{"formula": "CsCl-type PdMg", "xc": "optB88-vdW", "electronic DOS in a window of about ±0.2 eV centered on the Fermi energy [states/eV per atom]": 0.449, "average electron speed at the Fermi level [10⁵ m/s]": 8.124, "ħω_p (directional average) [eV]": 7.751, "bulk resistivity × MFP, directional mean [10⁻¹⁶ Ω m²]": 8.017}
{"formula": "AlRuTa2", "sg": "I4/mmm, No. 139", "xc": "r2SCAN meta-GGA", "electronic DOS in a window of about ±0.2 eV centered on the Fermi energy [states/eV per atom]": 0.972, "average electron speed at the Fermi level [10⁵ m/s]": 4.059, "ħω_p (directional average) [eV]": 5.706, "ħω_p,ab [eV]": 5.702, "unscreened plasma frequency along c [eV]": 5.715, "bulk resistivity × MFP, directional mean [10⁻¹⁶ Ω m²]": 7.561}
{"formula": "MoNi", "sg": "Pm-3m, No. 221", "case": "at the lattice parameters of WMo", "xc": "optB88-vdW", "electronic DOS in a window of about ±0.2 eV centered on the Fermi energy [states/eV per atom]": 2.020, "highest spin magnetic moment among all atomic sites [μB]": 0.000}
{"formula": "Nb2AlC MAX phase", "sg": "P63/mmc", "case": "+1.2% uniaxial strain along [0001]", "xc": "DFT (PBE)", "electronic DOS in a window of about ±0.2 eV centered on the Fermi energy [states/eV per atom]": 0.412, "energy difference ΔE with respect to the unstrained lattice [meV/atom]": 1.410, "σ (uniaxial, tension positive) [GPa]": 2.678}
{"formula": "NiSc", "sg": "Pm-3m, No. 221", "xc": "r2SCAN+rVV10", "electronic DOS in a window of about ±0.2 eV centered on the Fermi energy [states/eV per atom]": 0.615, "average electron speed at the Fermi level [10⁵ m/s]": 6.547}
{"formula": "fluorite-type NiSi2", "case": "uniaxial ε_[001] = -2.25%, ε⊥ = 0", "expt.": "unstrained NiSi2 (Fm-3m): plasma energy = 4.6 eV (Drude fit to optical constants); unstrained NiSi2 (Fm-3m): plasma energy = 4.6 eV", "xc": "r2SCAN meta-GGA", "electronic DOS in a window of about ±0.2 eV centered on the Fermi energy [states/eV per atom]": 0.265, "average electron speed at the Fermi level [10⁵ m/s]": 6.527, "ħω_p (directional average) [eV]": 5.297, "ħω_p,ab [eV]": 5.380, "unscreened plasma frequency along c [eV]": 5.128, "bulk resistivity × MFP, directional mean [10⁻¹⁶ Ω m²]": 14.12}
{"formula": "rock salt ScSb", "sg": "Fm-3m, No. 225", "case": "+0.5% equibiaxial strain in (110)", "xc": "DFT-LDA", "electronic DOS in a window of about ±0.2 eV centered on the Fermi energy [states/eV per atom]": 0.186, "average electron speed at the Fermi level [10⁵ m/s]": 6.740}
{"formula": "α-Ta2C", "sg": "P-3m1", "xc": "DFT (PBEsol)", "electronic DOS in a window of about ±0.2 eV centered on the Fermi energy [states/eV per atom]": 0.232, "ħω_p (directional average) [eV]": 3.588, "ħω_p,ab [eV]": 3.457, "unscreened plasma frequency along c [eV]": 3.838, "bulk resistivity × MFP, directional mean [10⁻¹⁶ Ω m²]": 22.70, "ab-plane ρ × λ [10⁻¹⁶ Ω m²]": 24.40}
{"formula": "Ru3Cu", "sg": "P4/mmm, No. 123", "case": "at the lattice parameters of CuAl3", "xc": "r2SCAN meta-GGA", "electronic DOS in a window of about ±0.2 eV centered on the Fermi energy [states/eV per atom]": 1.406, "average electron speed at the Fermi level [10⁵ m/s]": 3.527}
{"formula": "hexagonal close-packed Mg", "xc": "PW91", "electronic DOS in a window of about ±0.2 eV centered on the Fermi energy [states/eV per atom]": 0.423}
{"formula": "B2 AuLu", "sg": "Pm-3m, No. 221", "case": "+3% biaxial strain in (001), no Poisson relaxation", "xc": "PBE+D3(BJ)", "electronic DOS in a window of about ±0.2 eV centered on the Fermi energy [states/eV per atom]": 0.500, "average electron speed at the Fermi level [10⁵ m/s]": 6.960, "avg. in-plane stress (+ = tension) [GPa]": 6.120}
{"formula": "SnPtO2", "sg": "R-3m, No. 166", "case": "at the lattice parameters of PtCoO2", "xc": "DFT (PBE)", "electronic DOS in a window of about ±0.2 eV centered on the Fermi energy [states/eV per atom]": 0.321}
{"formula": "Ta2Si", "sg": "I4/mcm, No. 140", "case": "P = 16 GPa", "xc": "DFT (PBEsol)", "electronic DOS in a window of about ±0.2 eV centered on the Fermi energy [states/eV per atom]": 0.525, "ħω_p (directional average) [eV]": 3.491, "ħω_p,ab [eV]": 3.158, "unscreened plasma frequency along c [eV]": 4.075, "bulk resistivity × MFP, directional mean [10⁻¹⁶ Ω m²]": 17.40, "ab-plane ρ × λ [10⁻¹⁶ Ω m²]": 19.26}
{"formula": "B1 ScN", "case": "uniaxial [110] strain of +0.8%", "xc": "DFT-LDA", "electronic DOS in a window of about ±0.2 eV centered on the Fermi energy [states/eV per atom]": 0.035, "energy difference ΔE with respect to the unstrained lattice [meV/atom]": 0.879, "σ (uniaxial, tension positive) [GPa]": 3.227}
{"formula": "LaB6", "sg": "Pm-3m, No. 221", "xc": "DFT-LDA", "electronic DOS in a window of about ±0.2 eV centered on the Fermi energy [states/eV per atom]": 0.117}
{"formula": "WZrC2", "sg": "P-6m2, No. 187", "xc": "DFT (PBEsol)", "electronic DOS in a window of about ±0.2 eV centered on the Fermi energy [states/eV per atom]": 0.180, "average electron speed at the Fermi level [10⁵ m/s]": 5.017, "polycrystalline shear modulus in the Voigt-Reuss-Hill approximation [GPa]": 157.8, "E_VRH [GPa]": 404.3, "elastic stiffness c11 [GPa]": 550.4, "elastic stiffness c12 [GPa]": 194.4}